Computed values

[LDA] Te (Pm-3m), -1% (001) biaxial strain: volume = 31 Å³ per atom; vs experimental value: unstrained Te (P3121): volume 34.00 Å³/atom (diffraction)
[optB88-vdW] ZnPbO2 (P4mm), +2% uniaxial strain along [100]: volume = 16 Å³ per atom